{"compound": "GaAl2B2N5", "space_group": "Imm2", "method": "B1WC", "computed largest E_g near the Fermi energy [eV]": 3.946, "computed gap between the highest occupied and lowest unoccupied levels [eV]": 3.946}
{"compound": "K2LiBO3", "space_group": "C2, #5", "method": "DFT-LDA", "computed largest E_g near the Fermi energy [eV]": 3.629, "computed gap between the highest occupied and lowest unoccupied levels [eV]": 3.629}
{"compound": "rock salt ZnO", "space_group": "Fm-3m, #225", "system": "substitutional yttrium impurity at the zinc site, doped with 3.7% yttrium", "method": "hybrid DFT (HSE06)", "computed largest E_g near the Fermi energy [eV]": 2.487, "computed gap between the highest occupied and lowest unoccupied levels [eV]": 0.000, "measured": "undoped ZnO (P63mc): band gap 3.4 eV (298 K)"}
{"compound": "AuGaSe2", "space_group": "P42/m", "system": "P substituting for Se, 1 in 16", "method": "HISS", "computed largest E_g near the Fermi energy [eV]": 2.072, "computed gap between the highest occupied and lowest unoccupied levels [eV]": 2.072, "total magnetization of the cell [μ_B]": 1, "maximum local spin moment [μ_B]": 0.411}
{"compound": "InSnI3", "space_group": "Cmcm, #63", "system": "substitutional tellurium impurity at the iodine site (site 2 of 2), 1 of 18 replaced", "method": "hybrid DFT (HSE06)", "remark": "doubtful: a missing or small moment may come from starting with too little spin, or none", "computed largest E_g near the Fermi energy [eV]": 1.735, "computed gap between the highest occupied and lowest unoccupied levels [eV]": 0.000}
{"compound": "Cs3Li3As2", "space_group": "R-3m", "system": "Zn substituting for Li, 1 in 12", "method": "DFT (PBEsol)", "computed largest E_g near the Fermi energy [eV]": 0.991, "computed gap between the highest occupied and lowest unoccupied levels [eV]": 0.000}
{"compound": "B2PSb", "space_group": "R3m, #160", "system": "substitutional germanium impurity at the phosphorus site (site 2 of 2), 1 of 18 replaced", "method": "DFT (r2SCAN)", "computed largest E_g near the Fermi energy [eV]": 0.534, "computed gap between the highest occupied and lowest unoccupied levels [eV]": 0.000}
{"compound": "K3MnH5", "space_group": "I4/mcm, #140", "system": "neutral interstitial manganese, 36 atoms per supercell", "method": "hybrid DFT (HSE06)", "remark": "not the ground state; doubtful", "computed largest E_g near the Fermi energy [eV]": 1.079}
{"compound": "Al4CO4", "space_group": "Cmc2_1, #36", "system": "substitutional tellurium impurity at the aluminum site (site 3 of 3), 1 of 24 replaced", "method": "hybrid DFT (HSE06)", "computed largest E_g near the Fermi energy [eV]": 1.784, "computed gap between the highest occupied and lowest unoccupied levels [eV]": 1.784, "total magnetization of the cell [μ_B]": 1, "maximum local spin moment [μ_B]": 0.179}
{"compound": "Sn4TeS7", "system": "2D form", "method": "hybrid DFT (HSE06)", "computed largest E_g near the Fermi energy [eV]": 1.573, "computed gap between the highest occupied and lowest unoccupied levels [eV]": 1.573}
{"compound": "Sr5Bi2O2", "space_group": "P4/mmm, #123", "system": "substitutional sulfur impurity at the oxygen site, 1 of 8 replaced", "method": "DFT (PBEsol)", "computed largest E_g near the Fermi energy [eV]": 0.662, "computed gap between the highest occupied and lowest unoccupied levels [eV]": 0.662}
{"compound": "As2S5", "space_group": "C2/c", "method": "DFT-LDA", "computed largest E_g near the Fermi energy [eV]": 1.204, "computed gap between the highest occupied and lowest unoccupied levels [eV]": 1.204, "measured": "As2S5 (amorphous): optical gap 2.2 eV (optical absorption edge)"}
{"compound": "Ag3BrI2", "space_group": "Cm, #8", "method": "DFT (PBEsol)", "computed largest E_g near the Fermi energy [eV]": 1.056, "computed gap between the highest occupied and lowest unoccupied levels [eV]": 1.056}
{"compound": "In3Al5PAs7", "space_group": "Pm, #6", "method": "hybrid DFT (HSE06)", "computed largest E_g near the Fermi energy [eV]": 1.885, "computed gap between the highest occupied and lowest unoccupied levels [eV]": 1.885}
{"compound": "Sr3CaF8", "space_group": "I4/mmm, #139", "method": "sX-LDA", "computed largest E_g near the Fermi energy [eV]": 9.046, "computed gap between the highest occupied and lowest unoccupied levels [eV]": 9.046}
{"compound": "hexagonal YInO3", "space_group": "P6_3cm, #185", "system": "substitutional tungsten impurity at the yttrium site (site 2 of 2), 1 of 6 replaced", "method": "DFT (r2SCAN)", "remark": "doubtful", "computed largest E_g near the Fermi energy [eV]": 2.234, "computed gap between the highest occupied and lowest unoccupied levels [eV]": 0.000, "measured": "undoped YInO3 (P63cm): band gap 3.8 eV (powder, diffuse reflectance edge)"}